Computed values

revTPSS predicts that MgGeN2 in I-42d has a calculated band gap of 2.68 eV. Measurements on MgGeN2 (Pna21) find a band gap of 4.28 eV (film, optical transmittance).

PET-MAD-S 1.6 (machine-learned potential) predicts that an In-for-Au substitution (InAu) in CaAuZn₃ in No. 15 (1 in 6) (remark: doubtful: it relaxed to a cell whose proportions differ from the given one's by over 8%) has a substitution energy of 0.67 eV.

DFT-PBEsol predicts that a Ga-for-Ge substitution (GaGe) in YCu₆Ge₂ in No. 123 (1 in 8) has a substitution energy of 0.06 eV.

OFR2 predicts that an As-for-S substitution (AsS) (site 5 of 6) in ZrNbSnS₆ in No. 156 (1 in 24) has a density of states within about 0.4 eV of the Fermi level of 0.331 states/eV per atom.

DFT-PBEsol predicts that a (110)-oriented surface of Mg₂LaPd in No. 63 (11.9 Å film) has a work function of 3.60 eV.

DFT-HSE06 gives an Ag-for-Mg substitution (AgMg) (site 2 of 2) in MgSe in No. 59 (1 in 24) a calculated widest gap near the Fermi level of 2.331 eV, a calculated gap between filled and empty levels of 0.743 eV, a net spin moment of the cell of 1 μB and a largest spin moment on one atom of 0.198 μB. In experiments on undoped MgSe (zincblende, F-43m), the band gap is 4.0 eV.

DFT-HSE06 predicts that a thin film exposing the (100) face of Ta₄WC₅ (about 14 Å thick ({211} on the underlying cubic axes), with Hf for the outermost Ta) has a calculated band gap of 0.00 eV.

optB88-vdW gives La2Pd2Si3Ge in Amm2 (remark: doubtful: it includes the strain energy of another functional's geometry) an energy of mixing from LaPdGe2 and LaPdSi2 in the Cmcm structure of -5.725 meV/atom.

TM gives a (100)-oriented surface of HfSbTe in No. 71 (7.7 Å film) (remark: doubtful: it includes the strain energy of another functional's geometry) a surface energy of 1.30 J/m2.

rVV10 predicts that a Sc-for-Ta substitution (ScTa) in TaNb₂MoS₈ in No. 187 (1 in 4) (remark: doubtful) has a net spin moment of the cell of 2.929 μB.

DFT-HSE06 predicts that a (001)-oriented surface of Ti₅Ru₆Al in No. 71 (6.4 Å film) has a calculated band gap of 0.00 eV.

DFT-HSE06 predicts that a (110)-oriented surface of MgSc₂In in No. 47 (10.3 Å film) (remark: doubtful: it includes the strain energy of another functional's geometry) has a surface energy of 1.18 J/m2.

DFT-PBEsol gives a (110)-oriented surface of YZrZn₂ in No. 123 (7.2 Å film) a density of states within about 0.2 eV of the Fermi level of 1.161 states/eV per atom.

DFT-r2SCAN gives neutral Cu at an interstitial site (Cuᵢ) in RbGaF₃ in No. 1 (30-atom cell, from the pure elements) (remark: doubtful: two programs disagree under PBEsol) a formation energy of 2.57 eV.

BEEF-vdW predicts that a Hf-for-Nb substitution (HfNb) (site 1 of 2) in TaNb₂WCo₁₂ in No. 156 (1 in 6) has a density of states within about 0.4 eV of the Fermi level of 1.027 states/eV per atom.

HSE03 predicts that a (101̄0)-oriented surface of KLi₂AsBr₆ in No. 148 (7.7 Å film) has a calculated smallest direct gap of 2.071 eV.

DFT-r2SCAN predicts that a F-for-O substitution (FO) in Na₂H₄AlO₄Cl in No. 129 (1 in 16) has a calculated widest gap near the Fermi level of 4.988 eV and a calculated gap between filled and empty levels of 0.000 eV.

SevenNet-l3i5 (machine-learned potential) predicts that Mg₂Pd₄Sn₃ in No. 12 has a bulk modulus of 100 GPa.

DFT (LDA) predicts that a neutral N vacancy (VN) (site 2 of 3) in Ti₈C₃N₄ in No. 12 (30-atom cell) has a density of states within about 0.4 eV of the Fermi level of 0.508 states/eV per atom.

DFT-PBEsol gives a (001)-oriented surface of ZrFe₄Si₂ in No. 136 (7.3 Å film) a work function of 4.72 eV.

MS2 gives Ge substituting for Ti in HfZrTi2N4 in P4/mmm (1 in 8) a density of states within about 0.4 eV of the Fermi level of 0.394 states/eV per atom.

DFT-HSE06 gives a (101̄0)-oriented surface of La₃ZnIn₂ in No. 164 (9.4 Å film) a density of states within about 0.2 eV of the Fermi level of 0.674 states/eV per atom.

DFT (LDA) predicts that an ultrathin sheet of CdI₂ in No. 164 (2 layers) has a calculated band gap of 2.25 eV. In experiments on bulk CdI2 (phase not stated), the band gap is 3.1 eV (bulk).

DFT (LDA) predicts that the (110) surface of Nb8Rh in I4/mmm (6.8 Å film) (remark: doubtful: it includes the strain energy of another functional's geometry) has a surface energy of 2.91 J/m2.